Nb3Sb (Pm-3n, No. 223) | WC | calculated band gap 0.00 eV [experiment: band gap = 0 eV (a metal, no gap)]
gallium phosphide, -3% biaxial strain in (111), no Poisson relaxation | GW (G0W0@PBEsol) | calculated band gap 1.82 eV [experiment: unstrained GaP (cubic, F-43m): band gap = 2.26 eV (300 K)]
CdZn2S2Se (I-4m2) | PBEsol | calculated band gap 1.25 eV
antiperovskite Ca3NBi (Pm-3m, No. 221) | r²SCAN+rVV10 | calculated band gap 0.63 eV